Calculated properties

Crystal, Symmetry, Case, expt., Theory, Remark, Result
monoclinic In2PdSe6Si, P2/c, -, -, r2SCAN+rVV10, -, crystal density 5.39 g/cm3; energy relative to competing phases -4 meV/atom; atomisation energy per atom 3.65 eV atom⁻¹
trigonal Al7C, P3, -, -, r2SCAN, -, E_form -0.01 eV atom⁻¹
KScTe2, R-3m, -, -, r2SCAN+rVV10, -, shear modulus G 22 GPa; elastic modulus 55 GPa
orthorhombic P3Sc2Y2Zr, Imm2, -, -, r2SCAN+rVV10, -, E_form -1.34 eV atom⁻¹
orthorhombic AlInO, Imma, -, -, r2SCAN, -, E_form -1.14 eV atom⁻¹
tetragonal Ni8Pd, I4/mmm, -, -, "r2SCAN+DMFT at 600 K with a fixed double counting, paramagnetic", -, "Eg (DMFT, paramagnetic) 0.0 eV; largest instantaneous local magnetic moment along one axis from DMFT 1.02 Bohr magnetons; largest long-time local moment (z component, paramagnetic DMFT) 0.31 Bohr magnetons"
monoclinic Fe3SiSn, Pm, -, -, r2SCAN, -, maximum local magnetic moment 2.73 Bohr magnetons; unsigned degree of spin polarisation at EF 19 %
tetragonal CuGa3V4, P-4m2, -, -, r2SCAN, -, maximum local magnetic moment 1.33 Bohr magnetons; saturation magnetisation μ_0M_s 0.00 T; unsigned degree of spin polarisation at EF 0.00 %; ferromagnetic stabilization energy relative to the lowest competing magnetic order -81.7 meV per magnetic atom
mackinawite (iron monosulfide), P4/nmm, -, volume 16.98 Å³/atom (diffraction), BEEF-vdW, -, V/N 18.9 A^3/atom
monoclinic Ge2SSe, P21/m, -, -, rev-vdW-DF2, -, V/N 21.9 A^3/atom
monoclinic diruthenium trioxide (Ru2O3), C2/c, -, -, r2SCAN, -, magnetic moment per atom 0.00 μB per atom
monoclinic bismuth orthophosphate (BiPO4), C2/c, (31-1) surface plane, -, r2SCAN, perhaps lowered by a distortion, surface energy 0.21 J/m²